Computed values

- hexagonal Lu5Pb3 intermetallic (space group #193): Eliashberg theory (on r²SCAN's linear response, with PBEsol's spin-orbit correction) Sommerfeld coefficient γ in r2SCAN, with any correction for spin-orbit coupling 12.00 mJ/(mol K²), superconducting temperature by anisotropic Eliashberg theory in r2SCAN, with any correction for spin-orbit coupling 0.0 K, electron-phonon coupling λ 0.22, superconducting temperature by isotropic Eliashberg theory in r2SCAN, with any correction for spin-orbit coupling 0.0 K, product of λ and the phonons' mean square energy in r2SCAN, with any correction for spin-orbit coupling 25 meV², logarithmic mean energy of the phonons that couple 9.2 meV
- hexagonal DyHCl2 (space group #194): G0W0 from r²SCAN (remark: 4f levels left out) computed excess of the least direct gap over the band gap by G0W0, before the exciton 0.00 eV
- monoclinic SrTiGeO5 (space group #14): DFT-r2SCAN magnetic moment 0.00 μB per atom
- monoclinic Ag2MgSnSe2S2 (space group #5): r²SCAN+rVV10 formation energy -0.61 eV per atom
- orthorhombic CdAlSbS (space group #31): r²SCAN+rVV10 volume 26.8 Å³ per atom
- monoclinic indium gallium oxide (InGa3O6) (space group #8): DFT-r2SCAN lattice thermal conductivity along a at 300 K by the Boltzmann equation in r2SCAN 8.32 W/(m K), lattice thermal conductivity along b at 300 K by the Boltzmann equation in r2SCAN 15.07 W/(m K), lattice thermal conductivity along c at 300 K by the Boltzmann equation in r2SCAN 10.35 W/(m K), free path beyond which half of the heat is carried at 300 K by the Boltzmann equation in r2SCAN 56.6 nm, mean lattice thermal conductivity with one isotope of each element at 300 K by the Boltzmann equation in r2SCAN 11.36 W/(m K), share of the heat-carrying phonons' scattering that is by four-phonon collisions at 300 K by the Boltzmann equation in r2SCAN 6.0 %
- tetragonal lanthanum tin silicide (La2SnSi2) (space group #127): r²SCAN+rVV10 bulk modulus 68 GPa
- orthorhombic Hg2CdTe2S (space group #36): DFT-HSE06 computed band gap 0.66 eV
- ZrNbAg (space group P4/nmm): DFT-r2SCAN phonon-limited resistivity at 300 K along the best direction in r2SCAN, with any correction for spin-orbit coupling 24.38 μΩ cm
- tetragonal mercury zinc telluride (HgZnTe2) (space group #122): AMSET without the carriers' screening of phonons (r²SCAN's bands fitted to HSE06's, with spin-orbit coupling) share of polar phonons in the pure crystal's scattering of holes at 600 K 93 %, ratio of the best axis's peak power factor with holes at 600 K by AMSET to the worst axis's at that doping 1.0, peak power factor with holes at 600 K by AMSET along the best axis 12.5 μW/(cm K²), conductivity with 10¹⁹ holes per cm³ at 600 K by AMSET 45 S/cm, mobility with 10¹⁹ holes per cm³ at 600 K by AMSET 28 cm²/(V s)
- HgTeO4 (space group P2/c): DFT-HSE06 magnetic moment 0.00 μB per atom
- Mn2Co3Al (space group P-3m1), double counting: fixed, bands: r2scan, kelvin: 600, wavelength: 5000: r²SCAN+DMFT at 600 K with a fixed double counting paramagnet's gap in DMFT's optics 0.0 eV, reflectance at 5000 nm by DMFT 79 %, absorption coefficient at 5000 nm by DMFT 21.7 per μm, weight of the conductivity under 0.5 eV by DMFT, as a share of the bands' 41 %, solar absorptance of a flat surface by DMFT 35.9 %, daylight transmittance of a metal's 10 nm film by DMFT 18 %
- ZnH3CPO4 (space group R-3): DFT-r2SCAN formation energy -1.30 eV per atom
- Sb3Te2 (space group P-3m1): r²SCAN+rVV10 formation energy -0.08 eV per atom
- orthorhombic Mg2CdTeSe2 (space group #36): DFT-r2SCAN electronic permittivity by r2SCAN 5.16
- rhombohedral Ca3Ni8Pt intermetallic (space group #166): DFT-PBEsol (remark: the magnetic order is undecided) largest atomic moment 0.36 μB, magnetisation 0.00 T, size of the spin polarisation at Fermi level 0.00 %, lead of parallel spins over the best other order -1 meV per magnetic atom
- hexagonal praseodymium cobalt boride (Pr3Co13B2) (space group #191): DFT-r2SCAN (remark: 4f moments left out; the magnetic order is undecided) largest atomic moment 1.94 μB, magnetisation 0.83 T, size of the spin polarisation at Fermi level 57 %, lead of parallel spins over the best other order 2 meV per magnetic atom; vs measured: saturation moment per atom = 1.16 μB
- monoclinic lead titanium oxide (Pb2Ti3O8) (space group #12): DFT-r2SCAN static dielectric constant 61.6
- tetragonal sodium magnesium tin telluride (Na2MgSnTe4) (space group #121): r²SCAN+rVV10 computed Kane energy of the transition across the least direct gap 0.00 eV
- orthorhombic Rb2AlH2F3 (space group #65): an optimally tuned hybrid (PBE-based, with a spin-orbit correction) computed excess of the least direct gap over the band gap, by the optimally tuned hybrid 0.00 eV
- monoclinic Cu2GeS3 (space group Cc): DD-r²SCANH with spin-orbit coupling computed band gap 1.11 eV; vs measured: band gap = 1.65 eV (powder, 295 K, quantum-efficiency edge)
- trigonal magnesium cadmium sulfide (Mg2CdS3) (space group #164): r²SCANh formation energy -1.38 eV per atom
- Ba4Mg (space group I4/mmm): DFT-PBEsol density 3.74 g/cm³, energy above competing phases 23 meV/atom, states at Fermi level 1.88 per eV per atom
- tetragonal scandium silver silicide (Sc2AgSi2) (space group #127), (100) face: DFT-PBEsol work function 3.36 eV